SnGeSi4 (Cm)
functional: r2SCAN
volume: 24.5 Å³/atom

TaNbS2Se2 (Cm)
functional: PBE+D3(BJ)
volume: 19.9 Å³/atom

BaNi2P2 (I4/mmm, no. 139)
functional: vdW-DF-C09
volume: 17.8 Å³/atom

GaAl2 (I4/mmm, no. 139)
functional: PET-OMat-S (machine-learned potential)
volume: 17.0 Å³/atom

cuprite (Cu2O)
functional: PBE
volume: 13.2 Å³/atom
experimental value: volume 12.96 Å³/atom (diffraction)

Mg4TeSSe2 (I-42m)
functional: r2SCAN+rVV10
volume: 26.7 Å³/atom

ordered Zn0.75Cd0.25S0.75Se0.25 (Amm2, no. 38)
functional: r2SCAN
volume: 21.7 Å³/atom

ordered Hg0.5Zn0.5Se (R3m, no. 160)
functional: Stillinger-Weber (force field)
volume: 25.3 Å³/atom